Relaxed structures from a DFT study of P on Zn's site in ZnTe (F-43m)

They can include metastable forms, forms that only their symmetry keeps from distorting, and reference structures, such as a clean host or a free molecule. Many lattices were held, and may come from another functional.

A supercell with the defect (1 P, 32 Te and 31 Zn atoms, charge +1), relaxed in r2SCAN:
64
Lattice="0 12.228 0 -12.228 0 0 0 0 12.228" pbc="T T T"
Zn -3.09 3.085 0.038
Zn -6.114 6.112 -0.001
Zn 0.001 6.111 0
Zn -9.14 9.136 0.037
Zn -6.115 12.226 0.001
P -0.001 12.225 0.001
Te -4.596 1.526 1.53
Te -7.641 4.586 1.532
Te -1.53 4.592 1.529
Te -10.7 7.631 1.53
Te -4.589 7.637 1.535
Te -7.634 10.696 1.53
Te -10.652 1.575 1.578
Te -1.58 10.648 1.578
Zn -3.091 0.033 3.09
Zn -6.115 3.061 3.062
Zn -0.039 3.086 3.09
Zn -9.166 6.112 3.062
Zn -3.062 6.111 3.064
Zn -12.194 9.136 3.09
Zn -6.115 9.163 3.064
Zn -9.14 12.189 3.089
Te -7.641 1.53 4.587
Te -1.531 1.526 4.595
Te -10.696 4.585 4.587
Te -4.587 4.584 4.587
Te -7.643 7.638 4.587
Te -1.533 7.637 4.589
Te -10.7 10.696 4.595
Te -4.589 10.692 4.589
Zn -6.114 -0.001 6.114
Zn -9.166 3.061 6.113
Zn -3.062 3.061 6.115
Zn -12.226 6.112 6.115
Zn -6.113 6.112 6.114
Zn -9.165 9.164 6.114
Zn -3.062 9.163 6.116
Zn 0.001 12.226 6.114
Te -10.699 1.527 7.634
Te -4.587 1.531 7.641
Te -7.641 4.584 7.641
Te -1.532 4.586 7.641
Te -10.695 7.639 7.641
Te -4.586 7.639 7.643
Te -7.64 10.694 7.64
Te -1.529 10.697 7.633
Zn -9.141 0.033 9.14
Zn -12.193 3.084 9.14
Zn -0.038 9.135 9.139
Zn -3.091 12.186 9.139
Zn -6.114 3.06 9.166
Zn -9.164 6.112 9.164
Zn -3.061 6.112 9.167
Zn -6.113 9.164 9.165
Te -7.634 1.527 10.699
Te -1.579 1.573 10.652
Te -10.699 4.592 10.698
Te -4.587 4.585 10.695
Te -7.64 7.638 10.695
Te -1.53 7.631 10.7
Te -10.652 10.647 10.651
Te -4.596 10.696 10.7
Zn -9.141 3.086 12.192
Zn -3.092 9.135 12.193

A supercell with the defect (1 P, 108 Te and 107 Zn atoms, charge +1), relaxed in r2SCAN:
216
Lattice="0 18.342 0 -18.342 0 0 0 0 18.342" pbc="T T T"
Zn -12.207 0 0
Zn -6.136 0 0
P 0 0 0
Zn -9.171 3.06 0
Zn -3.093 3.093 0.042
Zn -12.223 6.119 -0.001
Zn -6.119 6.119 0.001
Zn 0 6.135 0
Zn -15.282 9.171 0
Zn -9.171 9.171 0
Zn -3.061 9.171 0
Zn -12.223 12.223 0.001
Zn -6.119 12.223 -0.001
Zn 0 12.206 0
Zn -15.249 15.249 0.042
Zn -9.171 15.281 0
Te -10.695 1.531 1.53
Te -4.6 1.529 1.529
Te -13.753 4.589 1.533
Te -7.643 4.587 1.528
Te -1.529 4.601 1.529
Te -16.811 7.647 1.53
Te -10.699 7.643 1.529
Te -4.587 7.644 1.528
Te -13.755 10.699 1.528
Te -7.643 10.699 1.529
Te -1.53 10.696 1.53
Te -16.813 13.742 1.529
Te -10.698 13.755 1.528
Te -4.588 13.754 1.533
Te -13.741 16.813 1.529
Te -7.646 16.812 1.53
Te -16.763 1.579 1.578
Te -1.578 16.764 1.578
Zn -9.171 0 3.061
Zn -3.093 0.041 3.093
Zn -12.221 3.058 3.059
Zn -6.126 3.066 3.067
Zn -0.042 3.093 3.093
Zn -15.284 6.121 3.059
Zn -9.171 6.116 3.059
Zn -3.067 6.126 3.067
Zn -12.226 9.171 3.059
Zn -6.116 9.171 3.059
Zn 0 9.171 3.061
Zn -15.276 12.216 3.067
Zn -9.171 12.226 3.059
Zn -3.059 12.22 3.059
Zn -18.301 15.249 3.093
Zn -12.216 15.275 3.067
Zn -6.122 15.283 3.059
Zn -15.249 18.3 3.093
Te -13.753 1.533 4.588
Te -7.643 1.528 4.587
Te -1.529 1.529 4.6
Te -16.809 4.589 4.588
Te -10.699 4.586 4.586
Te -4.586 4.587 4.586
Te -13.756 7.643 4.586
Te -7.642 7.643 4.586
Te -1.528 7.644 4.587
Te -16.814 10.699 4.587
Te -10.699 10.7 4.586
Te -4.586 10.699 4.586
Te -13.755 13.756 4.586
Te -7.643 13.756 4.586
Te -1.533 13.754 4.588
Te -16.813 16.813 4.6
Te -10.698 16.814 4.587
Te -4.588 16.809 4.588
Zn -12.223 -0.001 6.119
Zn -6.119 0.001 6.119
Zn 0 0 6.136
Zn -15.284 3.058 6.122
Zn -9.171 3.058 6.116
Zn -3.067 3.066 6.126
Zn -12.227 6.115 6.116
Zn -6.116 6.116 6.116
Zn -0.001 6.119 6.119
Zn -15.284 9.171 6.116
Zn -9.171 9.171 6.115
Zn -3.059 9.171 6.116
Zn -12.226 12.226 6.116
Zn -6.116 12.226 6.116
Zn 0.001 12.223 6.119
Zn -15.276 15.275 6.126
Zn -9.171 15.283 6.116
Zn -3.059 15.283 6.122
Te -16.811 1.531 7.646
Te -10.699 1.53 7.643
Te -4.587 1.528 7.643
Te -13.756 4.586 7.643
Te -7.642 4.586 7.642
Te -1.528 4.587 7.643
Te -16.812 7.643 7.643
Te -10.699 7.643 7.642
Te -4.586 7.643 7.642
Te -13.756 10.7 7.642
Te -7.642 10.699 7.642
Te -1.529 10.699 7.643
Te -16.814 13.755 7.643
Te -10.699 13.756 7.642
Te -4.586 13.756 7.643
Te -13.755 16.814 7.643
Te -7.643 16.813 7.643
Te -1.53 16.812 7.646
Zn -15.282 0 9.171
Zn -9.171 0 9.171
Zn -3.061 0 9.171
Zn -12.226 3.058 9.171
Zn -6.116 3.058 9.171
Zn 0 3.06 9.171
Zn -15.284 6.116 9.171
Zn -9.171 6.115 9.171
Zn -3.059 6.116 9.171
Zn -12.227 9.171 9.171
Zn -6.115 9.171 9.171
Zn 0 9.171 9.171
Zn -15.284 12.226 9.171
Zn -9.171 12.227 9.171
Zn -3.059 12.226 9.171
Zn -12.226 15.283 9.171
Zn -6.116 15.283 9.171
Zn 0 15.281 9.171
Te -13.755 1.528 10.698
Te -7.643 1.53 10.699
Te -1.53 1.531 10.695
Te -16.814 4.587 10.698
Te -10.699 4.586 10.699
Te -4.586 4.586 10.699
Te -13.756 7.643 10.699
Te -7.642 7.643 10.699
Te -1.529 7.643 10.699
Te -16.812 10.699 10.699
Te -10.699 10.699 10.699
Te -4.586 10.7 10.699
Te -13.756 13.756 10.699
Te -7.642 13.756 10.699
Te -1.528 13.755 10.698
Te -16.811 16.812 10.695
Te -10.699 16.813 10.699
Te -4.587 16.814 10.698
Zn -12.223 0.001 12.223
Zn -6.119 -0.001 12.223
Zn 0 0 12.207
Zn -15.276 3.066 12.216
Zn -9.171 3.058 12.226
Zn -3.059 3.058 12.221
Zn -12.226 6.116 12.226
Zn -6.116 6.115 12.227
Zn 0.001 6.119 12.223
Zn -15.284 9.171 12.226
Zn -9.171 9.171 12.227
Zn -3.059 9.171 12.226
Zn -12.227 12.226 12.227
Zn -6.116 12.226 12.226
Zn -0.001 12.223 12.223
Zn -15.284 15.283 12.221
Zn -9.171 15.283 12.226
Zn -3.067 15.275 12.216
Te -16.813 1.529 13.741
Te -1.529 16.813 13.741
Te -10.698 1.528 13.755
Te -4.588 1.533 13.753
Te -13.755 4.587 13.755
Te -7.643 4.586 13.756
Te -1.533 4.589 13.753
Te -16.814 7.644 13.755
Te -10.699 7.643 13.756
Te -4.586 7.643 13.756
Te -13.756 10.699 13.756
Te -7.642 10.7 13.756
Te -1.528 10.699 13.755
Te -16.809 13.754 13.753
Te -10.699 13.756 13.756
Te -4.586 13.756 13.755
Te -13.753 16.809 13.753
Te -7.643 16.814 13.755
Zn -15.249 0.041 15.249
Zn -18.301 3.093 15.249
Zn -0.042 15.249 15.249
Zn -3.093 18.3 15.249
Zn -9.171 0 15.282
Zn -12.216 3.066 15.276
Zn -6.122 3.058 15.284
Zn -15.276 6.126 15.276
Zn -9.171 6.116 15.284
Zn -3.059 6.121 15.284
Zn -12.226 9.171 15.284
Zn -6.116 9.171 15.284
Zn 0 9.171 15.282
Zn -15.284 12.22 15.284
Zn -9.171 12.226 15.284
Zn -3.067 12.216 15.276
Zn -12.221 15.283 15.284
Zn -6.126 15.275 15.276
Te -13.741 1.529 16.813
Te -7.646 1.531 16.811
Te -1.578 1.579 16.763
Te -16.813 4.601 16.813
Te -10.698 4.587 16.814
Te -4.588 4.589 16.809
Te -13.755 7.644 16.814
Te -7.643 7.643 16.812
Te -1.53 7.647 16.811
Te -16.811 10.696 16.811
Te -10.699 10.699 16.812
Te -4.587 10.699 16.814
Te -1.529 13.742 16.813
Te -13.753 13.754 16.809
Te -7.643 13.755 16.814
Te -16.763 16.764 16.763
Te -10.695 16.812 16.811
Te -4.6 16.813 16.813
Zn -15.249 3.093 18.301
Zn -3.093 15.249 18.301

A supercell with the defect (1 P, 32 Te and 31 Zn atoms, charge +1), relaxed in HSE06 with r2SCAN's correction to the forces for the k-mesh:
64
Lattice="0 12.2754 0 -12.2754 0 0 0 0 12.2754" pbc="T T T"
Zn -3.101 3.098 0.04
Zn -6.139 6.136 0.002
Zn -0.002 6.136 0.002
Zn -9.178 9.175 0.04
Zn -6.139 12.274 0.002
P -0.002 12.274 0.002
Te -4.611 1.536 1.533
Te -7.671 4.605 1.536
Te -1.533 4.614 1.533
Te -10.739 7.664 1.533
Te -4.602 7.674 1.536
Te -7.661 10.742 1.533
Te -10.708 1.567 1.564
Te -1.564 10.711 1.564
Zn -3.101 0.037 3.101
Zn -6.14 3.073 3.076
Zn -0.04 3.098 3.101
Zn -9.202 6.136 3.076
Zn -3.076 6.137 3.076
Zn -12.239 9.175 3.101
Zn -6.139 9.199 3.076
Zn -9.178 12.236 3.101
Te -7.671 1.54 4.602
Te -1.533 1.536 4.611
Te -10.736 4.605 4.602
Te -4.603 4.606 4.603
Te -7.67 7.673 4.603
Te -1.536 7.674 4.602
Te -10.739 10.742 4.611
Te -4.602 10.739 4.602
Zn -9.202 3.073 6.139
Zn -3.076 3.073 6.14
Zn -6.139 6.136 6.139
Zn -0.002 6.136 6.139
Zn -9.202 9.199 6.14
Zn -3.076 9.199 6.139
Zn -6.139 12.274 6.139
Zn -0.002 12.274 6.139
Te -10.739 1.536 7.661
Te -4.602 1.54 7.671
Te -7.67 4.606 7.67
Te -1.536 4.605 7.671
Te -10.736 7.674 7.671
Te -4.603 7.673 7.67
Te -7.671 10.739 7.671
Te -1.533 10.742 7.661
Zn -9.178 0.037 9.178
Zn -12.239 3.098 9.178
Zn -6.139 3.073 9.202
Zn -9.202 6.137 9.202
Zn -3.076 6.136 9.202
Zn -6.14 9.199 9.202
Zn -0.04 9.175 9.178
Zn -3.101 12.236 9.178
Te -7.661 1.536 10.739
Te -1.564 1.567 10.708
Te -10.739 4.614 10.739
Te -4.602 4.605 10.736
Te -7.671 7.674 10.736
Te -1.533 7.664 10.739
Te -10.708 10.711 10.708
Te -4.611 10.742 10.739
Zn -9.178 3.098 12.239
Zn -3.101 9.175 12.239

A supercell with the defect (1 P, 32 Te and 31 Zn atoms, charge +1), relaxed in PBEsol with r2SCAN's correction to the forces for the k-mesh:
64
Lattice="0 12.1413 0 -12.1413 0 0 0 0 12.1413" pbc="T T T"
Zn -3.067 3.063 0.038
Zn -6.073 6.069 0.002
Zn -0.002 6.069 0.002
Zn -9.078 9.074 0.038
Zn -6.073 12.139 0.002
P -0.002 12.139 0.002
Te -4.562 1.521 1.517
Te -7.585 4.556 1.52
Te -1.517 4.565 1.517
Te -10.621 7.58 1.517
Te -4.553 7.589 1.52
Te -7.576 10.624 1.517
Te -10.572 1.569 1.565
Te -1.565 10.576 1.565
Zn -6.074 3.04 3.043
Zn -9.102 6.068 3.043
Zn -3.043 6.07 3.043
Zn -6.071 9.098 3.043
Zn -3.067 0.034 3.067
Zn -0.038 3.063 3.067
Zn -12.107 9.074 3.067
Zn -9.078 12.103 3.067
Te -7.585 1.524 4.553
Te -1.517 1.521 4.562
Te -10.618 4.556 4.553
Te -4.552 4.556 4.552
Te -7.585 7.589 4.552
Te -1.52 7.589 4.553
Te -10.621 10.624 4.562
Te -4.553 10.621 4.553
Zn -9.102 3.04 6.071
Zn -3.043 3.04 6.074
Zn -6.073 6.069 6.073
Zn -0.002 6.069 6.073
Zn -9.102 9.098 6.074
Zn -3.043 9.098 6.071
Zn -6.073 12.139 6.073
Zn -0.002 12.139 6.073
Te -10.621 1.521 7.576
Te -4.553 1.524 7.585
Te -7.585 4.556 7.585
Te -1.52 4.556 7.585
Te -10.618 7.589 7.585
Te -4.552 7.589 7.585
Te -7.585 10.621 7.585
Te -1.517 10.624 7.576
Zn -9.078 0.034 9.078
Zn -6.071 3.04 9.102
Zn -12.107 3.063 9.078
Zn -9.102 6.07 9.102
Zn -3.043 6.068 9.102
Zn -6.074 9.098 9.102
Zn -0.038 9.074 9.078
Zn -3.067 12.103 9.078
Te -7.576 1.521 10.621
Te -1.565 1.569 10.572
Te -10.621 4.565 10.621
Te -4.553 4.556 10.618
Te -7.585 7.589 10.618
Te -1.517 7.58 10.621
Te -10.572 10.576 10.572
Te -4.562 10.624 10.621
Zn -9.078 3.063 12.107
Zn -3.067 9.074 12.107
